- Mg(IO₃)₂·H₂O (P2₁/c): r²SCAN0 volume per atom 13.6 Å³/atom
- Tm6Cu16Al7 (Fm-3m): DFT (r2SCAN) bulk modulus B_0 108 GPa
- Sb₂AsSe₂ (C2/m): r²SCAN+D4 magnetic moment 0.00 Bohr magnetons per atom
- HfRh₂Au (P4/mmm): DFT (r2SCAN) (remark: the magnetic order is undecided) magnetic moment 0.10 Bohr magnetons per atom
- La₃MgBi₅ (P6₃/mcm): r²SCAN, from the optical spectrum intraband plasma energy ħω_p 2.74 eV
- Pb₂Ti₃O₈(1 0 0) surface (C2/m): DFT (r2SCAN) γ_surf 0.14 J m⁻²
- Sc₃Ni₂ (I4/mmm): r²SCAN with the coupling to phonons electronic specific heat coefficient γ calculated with r2SCAN 12.33 mJ/(mol K²)
- scandium niobate (C2/m): DFT (r2SCAN) calculated direct band gap 4.21 eV [measured: ScNbO4 (monoclinic wolframite-type, P2/c): band gap = 4.8 eV (powder, UV-vis diffuse reflectance)]